With r2SCAN, we obtain for Cu5Al [P-62m] a formation enthalpy of -0.1 eV atom⁻¹.
In experiments on Ag2ZnGeS4 (phase not stated), the formation enthalpy is -449.2 kJ/mol (298 K). With r2SCAN+rVV10, we obtain for kesterite Ag2ZnGeS4 [I-4] a formation enthalpy of -0.5 eV atom⁻¹.
Calculations on KAsSe2 [Cc] with r2SCAN+rVV10 yield a ΔE for the lowest-energy site swap of two unlike atoms of 0.51 eV.
Calculations on TiSe3 [P2_1/m] with r2SCAN+rVV10 yield a formation enthalpy of -1.0 eV atom⁻¹.
Calculations on the (103) surface of In4PbBi3 [I4/mcm] with r2SCAN+rVV10 yield a surface energy per unit area of 0.5 J m⁻².
With r2SCAN, we obtain for SrGeO3 [P2_12_12_1] a formation enthalpy of -2.5 eV atom⁻¹.
With r2SCAN+rVV10, we obtain for Cu2GaBSe4 [I-4] an atomic volume of 19 Å³/atom.
Calculations on LaNiAl4 [Pmma] with r2SCAN yield an elongation ratio of the Wulff shape of 1.01, a flatness of the Wulff polyhedron of 1.2, a Wulff area fraction of the main facet family of 36 %, a weighted surface energy γ̄ (Wulff shape) of 1.078 J m⁻², a ΔE_f (5 nm particle) of -0.348 eV atom⁻¹ and a Wadell sphericity of the Wulff polyhedron of 0.94.
With r2SCAN, we obtain for Pb2Pa2O7 [Fd-3m] a calculated density of 8.79 g/cm^3, a decomposition energy ΔE_d (compound minus competing phases) of 79 meV per atom and a cohesive energy of 6.34 eV atom⁻¹.
Calculations on Li5Mn2Fe3O10 [C2/c] with r2SCAN+U yield a K_0 of 136 GPa.
Calculations on a (310)-oriented surface of ScNb2Si2 [P4/mbm] with r2SCAN yield a surface energy per unit area of 2.4 J m⁻².
Calculations on Sc2AsS [R-3m] with r2SCAN+rVV10 yield a K_0 of 99 GPa.
Calculations on MgPd4Cu [Cmmm] with r2SCAN yield a formation enthalpy of -0.3 eV atom⁻¹.
Calculations on As_S in N3SO2F [Cc] with the study of a defect (r2SCAN+rVV10, along one configuration coordinate) yield a full width at half height of the defect luminescence band at 300 K of 0.67 eV and a HR factor of the defect of 14.1.
With r2SCAN, we obtain for a (103)-oriented surface of CeNi2Si2 [I4/mmm] a workfunction of 3.8 eV.
With r2SCAN, we obtain for Ga7AlP8 [F-43m] (remark: no self-trapped carrier was found) an E_ST(h⁺) of 0.00 eV.
Measurements on K3BP2 (C2/c) find a volume of 29.20 Å³/atom (diffraction). With r2SCAN+rVV10, we obtain for K3BP2 [C2/c] an atomic volume of 28 Å³/atom.
Calculations on Ba(SCN)Cl [P2_1/m] with r2SCAN+U, at the ground state's structure yield a Ce(III) 5d level depth below E_C (est.) of 1.45 eV.
With r2SCAN, we obtain for Mg3Rh4B2 [P2/m] a K_0 of 139 GPa.
Calculations on Dy3Rh8Sb4 [Fm-3m] with r2SCAN yield an atomic volume of 18 Å³/atom.
Calculations on CaCd11Zn4S16 [I-42m] with r2SCANh yield a calculated bandgap energy of 2.5 eV.
With r2SCANh, we obtain for Bi16HfZr7O40 [Cm] a calculated bandgap energy of 2.5 eV.
With r2SCAN, we obtain for KPrPdO3 [C2/m] a calculated density of 5.86 g/cm^3 and a decomposition energy ΔE_d (compound minus competing phases) of -15 meV per atom.
With r2SCAN, we obtain for MnNi3Ga [Immm] a highest magnetic moment on any atom of 3.54 μB, a spontaneous magnetization of 0.96 T, a magnitude of the spin polarization at the Fermi level of 3 % and an E(lowest non-FM order) − E(FM) of 63 meV per magnetic atom.
Calculations on a (30-31)-oriented surface of BaAg3Cd2 [P6/mmm] with r2SCAN yield a workfunction of 3.2 eV.
Calculations on Mg32Si15C [Im-3m] (element: C) with r2SCAN, harmonic yield a single-axis r.m.s. atomic displacement √⟨u²⟩ of C at T = 298 K (r2SCAN meta-GGA) of 0.107 Å.
Calculations on Sr3Nb2O8 [R-3m] with HSE06 yield a magnetization M of 0.0 μB per atom.
Calculations on a (011)-oriented surface of NaTa3O8 [Ibam] with the study of adsorption in HSE06 (starting from r2SCAN's structures) yield a HSE06 adsorption energy of OH of 1.68 eV.
With HSE06, we obtain for Ba3Tm2O6 [I4/mmm] (remark: 4f levels left out) a calculated bandgap energy of 3.9 eV.
In experiments on Cs2Ag2ZrTe4 (C222), the volume is 35.74 Å³/atom (diffraction). With HSE06+D3, we obtain for Cs2Ag2ZrTe4 [C222] an atomic volume of 34 Å³/atom.
With r2SCAN, we obtain for pyrite-type PtAs2 (elements: metals) a ΔE for the lowest-energy site swap of two unlike atoms of 4.41 eV.
Calculations on Ag2CdGaSe4 [Pmn2_1] with r2SCAN+rVV10 yield a magnetization M of 0.0 μB per atom.